With rev-vdW-DF2, we obtain for W3MoTe8 (P-6m2) a lattice constant a of 3.535 Å, a lattice constant c of 28.20 Å, a density of 9.075 g/cm³, a mean distance to the nearest neighbour of 2.735 Å, a shortest distance from Te to its first shell of neighbours of 2.731 Å and a longest distance from Te to its first shell of neighbours of 2.737 Å.

With PBE, we obtain for Co4 Ni1 Si10 (R3̄m) (-1.5% biaxial strain in the (10-10) plane) a lattice constant a of 3.818 Å, a lattice constant c of 45.84 Å, a density of 5.026 g/cm³, a mean distance to the nearest neighbour of 2.287 Å, a shortest distance from Si to its first shell of neighbours of 2.260 Å and a longest distance from Si to its first shell of neighbours of 2.708 Å.

Calculations on Nb1 Si4 W1 (C2/m) (+0.75% biaxial strain in the (100) plane) with PBE yield a lattice constant a of 8.653 Å, a lattice constant b of 3.281 Å, a lattice constant c of 6.566 Å, a density of 7.487 g/cm³, a mean distance to the nearest neighbour of 2.662 Å and a shortest distance from Si to its first shell of neighbours of 2.658 Å.

With PBE, we obtain for Hf1 Pb1 S3 (Pnma) (-1.5% uniaxial strain along [010]) a lattice constant a of 9.364 Å, a lattice constant b of 3.731 Å, a lattice constant c of 14.22 Å, a density of 6.443 g/cm³, a mean distance to the nearest neighbour of 2.580 Å and a shortest distance from S to its first shell of neighbours of 2.518 Å. Measurements on Hf1 Pb1 S3 (Pnma) find a = 8.988, b = 3.739, c = 13.924 Å (diffraction, on the paper's own axes). Measurements on unstrained Hf1 Pb1 S3 (orthorhombic, Pnma) find a density of 6.84 g/cm³ (X-ray density).

With PBE, we obtain for Al2 Ge1 O7 Si1 (Cm) (+1% biaxial strain in the (001) plane) a lattice constant a of 6.495 Å, a lattice constant b of 7.969 Å, a lattice constant c of 4.941 Å, a density of 3.689 g/cm³, a mean distance to the nearest neighbour of 1.715 Å and a shortest distance from Si to its first shell of neighbours of 1.600 Å.

Calculations on Li2TaNbO6 (R3) (-1.5% biaxial strain in the (0001) plane) with PBEsol yield a lattice constant a of 5.123 Å, a lattice constant c of 14.26 Å, a density of 5.897 g/cm³, a mean distance to the nearest neighbour of 1.934 Å, a shortest distance from Nb to its first shell of neighbours of 1.886 Å and a longest distance from Nb to its first shell of neighbours of 2.104 Å.

With r2SCAN+rVV10, we obtain for C1 Ge2 Pb1 (P3m1) a lattice constant a of 3.225 Å, a lattice constant c of 8.532 Å, a density of 7.876 g/cm³, a mean distance to the nearest neighbour of 2.227 Å, a shortest distance from Pb to its first shell of neighbours of 2.450 Å and a longest distance from Pb to its first shell of neighbours of 2.450 Å.

With PBEsol, we obtain for C5 Mo2 W3 (Cm) (-0.75% biaxial strain in the (100) plane) a lattice constant a of 7.577 Å, a lattice constant b of 2.878 Å, a lattice constant c of 9.766 Å, a density of 13.14 g/cm³, a mean distance to the nearest neighbour of 2.171 Å and a shortest distance from Mo to its first shell of neighbours of 2.173 Å.

Calculations on N5 Nb2 Ti2 Zr1 (R3m) with r2SCAN yield a lattice constant a of 3.087 Å, a lattice constant c of 38.22 Å, a density of 6.992 g/cm³ and a mean distance to the nearest neighbour of 2.175 Å.

Calculations on Co1 Li6 Mn1 N4 (I222) (+0.75% biaxial strain in the (001) plane) with PBEsol (remark: doubtful) yield a lattice constant a of 4.666 Å, a lattice constant b of 4.787 Å, a lattice constant c of 9.376 Å, a density of 3.355 g/cm³, a mean distance to the nearest neighbour of 1.965 Å and a shortest distance from Li to its first shell of neighbours of 2.023 Å.

Calculations on As2 Ni1 V1 (Pmn2₁) (+0.8% uniaxial strain along [100]) with PBEsol yield a lattice constant a of 3.394 Å, a lattice constant b of 5.525 Å, a lattice constant c of 6.132 Å, a density of 7.494 g/cm³, a mean distance to the nearest neighbour of 2.394 Å and a shortest distance from Ni to its first shell of neighbours of 2.402 Å.

Calculations on germanium disulphide-II with PBEsol yield a lattice constant a of 5.569 Å, a lattice constant c of 9.037 Å, a density of 3.240 g/cm³, a mean distance to the nearest neighbour of 2.236 Å, a shortest distance from S to its first shell of neighbours of 2.236 Å and a longest distance from S to its first shell of neighbours of 2.236 Å. As measured, GeS2 (I-42d) has a = 5.48, c = 9.14 Å (II). As measured, GeS2 (orthorhombic, Fdd2) has a density of 3.01 g/cm³ (298 K).

Calculations on C1 Cr1 S1 (Pmn2₁) (-0.5% uniaxial strain along [001]) with PBEsol yield a lattice constant a of 2.891 Å, a lattice constant b of 5.237 Å, a lattice constant c of 4.251 Å, a density of 4.956 g/cm³, a mean distance to the nearest neighbour of 1.798 Å and a shortest distance from S to its first shell of neighbours of 1.714 Å.

Calculations on aluminium nitride (AlN) (F4̄3m) (+2% biaxial strain in the (111) plane) with PBE yield a lattice constant a of 4.456 Å, a density of 3.079 g/cm³, a mean distance to the nearest neighbour of 1.912 Å, a shortest distance from N to its first shell of neighbours of 1.912 Å, a longest distance from N to its first shell of neighbours of 1.935 Å and a strain normal to the (111) plane of -0.678 %. Measurements on unstrained AlN (P63mc) find a density of 3.3 g/cm³ (ceramic, AlN > 97%). Measurements on unstrained AlN (zincblende, F-43m) find a = 4.36 Å.

With PBE, we obtain for Hg2 Te3 Zn1 (Imm2) a lattice constant a of 4.585 Å, a lattice constant b of 13.76 Å, a lattice constant c of 6.510 Å, a density of 6.869 g/cm³, a mean distance to the nearest neighbour of 2.748 Å and a shortest distance from Te to its first shell of neighbours of 2.677 Å.

With PBEsol, we obtain for Zn2SiGeN4 (Pc) (-2% biaxial strain in the (001) plane) a lattice constant a of 5.007 Å, a lattice constant b of 5.235 Å, a lattice constant c of 8.134 Å, a density of 5.672 g/cm³, a mean distance to the nearest neighbour of 1.820 Å and a shortest distance from Zn to its first shell of neighbours of 2.004 Å.